We ran SevenNet-0 (machine-learned potential) on the (10-10) surface of Nb2AlC MAX phase [P63/mmc] (13.5 Å film) and found that its surface energy is 2.65 J m⁻².
We ran r²SCAN+rVV10 on a sheet of SnHfO3 [R-3] (2 layers) and found that its CBM depth below vacuum is 2.46 eV.
When a two-dimensional crystal of Sb$_4$S$_3$Te$_3$ [Cm, no. 8] (1-layer) is calculated with HSE06@PBE, the calculated VBM–CBM gap is 0.97 eV.
When Sn$_3$Si$_2$CGe$_4$ [Imm2, no. 44] is calculated with r2SCAN meta-GGA, the calculated VBM–CBM gap is 0.00 eV.
We ran HSE06@PBE on a two-dimensional crystal of Ge$_2$SbInS$_5$ [P3m1, no. 156] (2 monolayers) and found that its calculated VBM–CBM gap is 0.84 eV.
When LiBC$_5$(010) surface [Amm2, no. 38] (3.8 Å slab) is calculated with PET-OMAD-S (machine-learned potential), the surface energy is 3.71 J m⁻².
We ran DFT (PBE) on Mg$_3$Au [P6$_3$/mmc, no. 194] and found that its DOS within ~0.4 eV of E$_F$ is 0.330 states/eV per atom.
When In substituting for Si (site 1 of 7) in SnSi7 [P3m1] (1 in 28) is calculated with WC, the DOS within ~0.4 eV of E$_F$ is 0.119 states/eV per atom.
When Al$_2$NP(11$\bar{2}$0) surface [P3m1, no. 156] (5.2 Å slab) is calculated with MACE-MPA-0+D3(BJ) (machine-learned potential), the surface energy is 1.16 J m⁻².
When the (0001) surface plane of low quartz (silicon dioxide) (12.7 Å slab) is calculated with HSEsol, the calculated smallest valence-to-conduction band gap at the same k-point is 5.436 eV. As measured, bulk SiO2 (P42/mnm) has an optical gap of 8.75 eV (single crystal, 290 K, optical absorption threshold).
We ran PET-MAD-S 1.6 (machine-learned potential) on MoW$_3$(010) surface [Immm, no. 71] (6.8 Å slab) and found that its surface energy is 3.40 J m⁻².
When the (001) surface of rock-salt ScSb [Fm-3m] (11.8 Å film) is calculated with RPBE (remark: doubtful: it includes the strain energy of another functional's geometry), the surface energy is 0.39 J m⁻².
We ran DFT-LDA on the (010) surface of α-Bi2O3 [P21/c] (8.1 Å film) and found that its CBM depth below vacuum is 2.61 eV.
When the (11-20) surface of GeC [R-3m] (6.5 Å film) is calculated with HSEsol, the calculated VBM–CBM gap is 0.00 eV.
We ran HSE06 hybrid DFT on a two-dimensional crystal of MoSTe and found that its calculated VBM–CBM gap is 1.50 eV.
We ran PET-OMat-S (machine-learned potential) on Mo$_2$TiSi$_6$ [C222, no. 21] and found that its average volume per atom is 13.7 Å³ per atom.
When WO3 [Pm-3m] is calculated with PET-MAD-S 1.6 (machine-learned potential), the average volume per atom is 13.7 Å³ per atom. In experiments on WO3 (P21/c), the volume is 13.24 Å³/atom (diffraction).
When a neutral vacant Sb site ($\mathrm{Va_{Sb}}$) (site 1 of 2) in a sheet of GeSb$_2$STe$_3$ (28 atoms/cell) is calculated with revTPSS (remark: doubtful), the workfunction is 5.03 eV.
We ran DFT (PBE) on Ga$_5$CoTi [P4/mmm, no. 123] and found that its DOS within ~0.4 eV of E$_F$ is 0.443 states/eV per atom.
When the (010) surface of MgCdZn2O4 [Cm] (8.3 Å film) is calculated with MACE-MPA-0 (machine-learned potential), the surface energy is 0.85 J m⁻².
When ThS$_3$ [P2$_1$/m, no. 11] is calculated with rVV10, the B$_0$ is 37 GPa.
We ran DFT (PBEsol) on a neutral vacant Ta site ($\mathrm{Va_{Ta}}$) in Nb$_2$TaN$_3$ [R32, no. 155] (24-atom simulation cell, -1% equibiaxial strain parallel to (0001)) and found that its average nearest-neighbor outward relaxation at the defect site is 0.115 Å and its maximum displacement of a host atom from its unrelaxed position is 0.117 Å.
When substitutional Ca on the Y site ($\mathrm{Ca_{Y}}$) in InSc$_2$YN$_4$ [I$\bar{4}$m2, no. 119] (1 of 4 replaced) is calculated with MACE-MPA-0 (machine-learned potential), the ΔE$_{sub}$ is 2.00 eV.
We ran vdW-DF-cx on MoSi2-type AlAu$_2$(001) surface (17.5 Å slab) and found that its workfunction is 4.52 eV.